Computed values

## hexagonal TiHoB4 in P6/mmm, hexagonal
r2SCAN meta-GGA results
V/N: 10.1 Å³/atom

## orthorhombic CoVB3 in Cmcm, orthorhombic
r2SCAN meta-GGA results
remark: the magnetic order is undecided
maximum atomic magnetic moment μ_max: 0.24 Bohr magnetons
J_s: 0.07 T
magnitude of the spin polarisation of the Fermi-level density of states: 33 %
min(E_non-FM) − E_FM: 0.0 meV per magnetic atom

## monoclinic LaO3H3 in C2/m, monoclinic
HSE06 hybrid DFT results
formation energy: -1.91 eV/atom
experimental value: LaO3H3 (P63/m): formation enthalpy = -1408.7 kJ/mol (298 K)

## tetragonal TlHS in I4/m, tetragonal
HSE06 hybrid DFT results
theoretical minimum direct band gap: 1.43 eV
density: 5.80 g/cm³
energy relative to competing phases: 28 meV/atom

## ilmenite-type lithium tantalate
PBE0 results
magnetization M: 0.00 μB/atom

## tetragonal Pd2CaAs2 in P4/mmm, tetragonal
r2SCAN meta-GGA results
magnetization M: 0.00 μB/atom

## LuZnPO in P4/nmm, temperature: 300
DFT (PBEsol) results
maximum directional κ_lat at room temperature from the phonon BTE with PBEsol force constants: 7.32 W/m-K
κ_L along the lowest-κ_L direction (PBEsol, 300 K): 2.50 W/m-K
lattice thermal conductivity anisotropy ratio (max/min) at room temperature in PBEsol: 2.9
directionally averaged isotopically pure lattice thermal conductivity κ_lat at room temperature from the Boltzmann transport equation with the PBEsol functional: 5.76 W/m-K
average phonon linewidth-to-frequency ratio at room temperature from the Boltzmann transport equation with PBEsol: 2.2 %
phonon mean free path at 50% cumulative lattice thermal conductivity at room temperature (BTE, PBEsol): 14.8 nm

## hexagonal AuThGe in P-6m2, hexagonal
r2SCAN meta-GGA results
V/N: 22.9 Å³/atom

## cubic Bi4Th3 in I-43d, cubic
r2SCAN meta-GGA results
density: 11.28 g/cm³
energy relative to competing phases: -90 meV/atom
cohesive energy: 4.65 eV/atom

## WGaAl4 in P6322
r2SCAN meta-GGA results
V/N: 15.2 Å³/atom

## tetragonal CuZr2 in I4/mcm, tetragonal
r2SCAN with the coupling to phonons results
electronic specific heat coefficient γ calculated with r2SCAN: 25.59 mJ/(mol K²)

## Nb4C2PCl2 in R3m
r2SCAN+rVV10 results
V/N: 15.1 Å³/atom

## tetragonal AlGaCaS4 in I-4, tetragonal
r2SCAN meta-GGA results
remark: without LO-TO splitting
top zone-centre optical mode: 473 cm-1

## trigonal RuY2I2 in P-3m1, trigonal
r2SCAN+rVV10 results
maximum atomic magnetic moment μ_max: 0.06 Bohr magnetons
J_s: 0.00 T
magnitude of the spin polarisation of the Fermi-level density of states: 45 %

## rhombohedral indium sulfide (In2S3) in R3m, rhombohedral
HSE06 hybrid DFT results
theoretical E_gap: 1.97 eV
experimental value: In2S3 (beta, tetragonal, I41/amd): band gap = 2.0 eV (single crystal, optical absorption)

## monoclinic SrB2S4 in Cc, monoclinic
r2SCAN meta-GGA results
magnetization M: 0.00 μB/atom

## monoclinic calcium diantimonide (CaSb2) in P21/m, monoclinic
r2SCAN+rVV10, from the optical spectrum results
ω_p,intra: 2.50 eV

## rhombohedral PbCs4F6 in R-3c, rhombohedral
DFT (PBEsol) results
V/N: 24.4 Å³/atom

## orthorhombic BeNi4B4 in Immm, orthorhombic
a learned potential, at 300 K with vibrations, on a structure that the potential relaxed and DFT didn't results
vibrationally corrected equilibrium volume at room temperature (machine learning interatomic potential): 8.14 Å³/atom

## hexagonal ZnRb4SbCl3 in P63/mmc, hexagonal
HSE06 hybrid DFT results
formation energy: -1.54 eV/atom

## triclinic Ba2B3S6Br in P-1, triclinic
HSE06 hybrid DFT results
optical permittivity ε_opt: 3.73
lowest Γ-point optical vibrational wavenumber: 40 cm-1
frequency of the highest optical mode at the Γ point (LO–TO splitting included): 975 cm-1

## tetragonal In4Hf3 in P4/mbm, tetragonal
r2SCAN meta-GGA results
V/N: 23.2 Å³/atom

## tetragonal beryllium imide (BeNH) in P4/nmm, tetragonal, start: r²SCAN
G0W0 from r2SCAN results
G0W0-corrected r2SCAN minimum direct band gap: 5.94 eV
minimum direct gap minus fundamental gap from G0W0 on top of r2SCAN: 0.00 eV

## cubic silicon nitride
r2SCAN meta-GGA results
density: 4.03 g/cm³
energy relative to competing phases: 161 meV/atom
cohesive energy: 5.86 eV/atom
experimental value: density = 4.03 g/cm³ (γ, spinel); Si3N4 (hexagonal): cohesive energy = 5.93 eV per atom (atomization energy from thermochemical data at 298 K)

## tetragonal VBO4 in I-4, tetragonal
r2SCAN meta-GGA results
static dielectric constant κ: 7.4

## rhombohedral In3Lu3GeF22 in R-3, rhombohedral
HSE06 hybrid DFT results
theoretical E_gap: 7.10 eV

## rhombohedral Cu4BaAs2 in R-3m, rhombohedral
r2SCAN meta-GGA results
magnetization M: 0.00 μB/atom

## trigonal Pa2C2O in P-3m1, trigonal
r2SCAN meta-GGA results
shear modulus: 66.4 GPa
elastic modulus: 176 GPa

## trigonal PtNa2I6 in P312, trigonal
r2SCAN+rVV10 with independent particles and r2SCAN+rVV10's gap results
electronic contribution to the relative permittivity at the independent-particle level: 6.43
difference in optical absorption threshold between polarizations: 0.04 eV

## cubic GaPtBa in P213, cubic
r2SCAN meta-GGA results
V/N: 27.1 Å³/atom

## rhombohedral ZrCu2Cl6 in R-3, rhombohedral
r2SCAN+D4 results
density: 3.46 g/cm³
energy relative to competing phases: 18 meV/atom

## monoclinic AuCuK4P2 in C2/m, monoclinic, temperature: 300
Boltzmann equation in PET-MAD, on a structure that the potential relaxed and DFT didn't results
MLIP-BTE ⟨κ_lat⟩ at room temperature: 1.00 W/m-K
largest principal value of the lattice thermal conductivity tensor at room temperature (machine learning interatomic potential, phonon BTE): 1.10 W/m-K
phonon thermal conductivity κ_ph in the direction where it is lowest, from the Boltzmann equation with an ML potential at room temperature: 0.91 W/m-K
max-to-min anisotropy ratio of the phonon thermal conductivity at room temperature from BTE calculations with a machine-learned force field: 1.21
average isotopically pure lattice thermal conductivity at room temperature (BTE, machine-learning potential): 1.00 W/m-K
MLIP-BTE average phonon linewidth normalized by frequency at room temperature: 4.9 %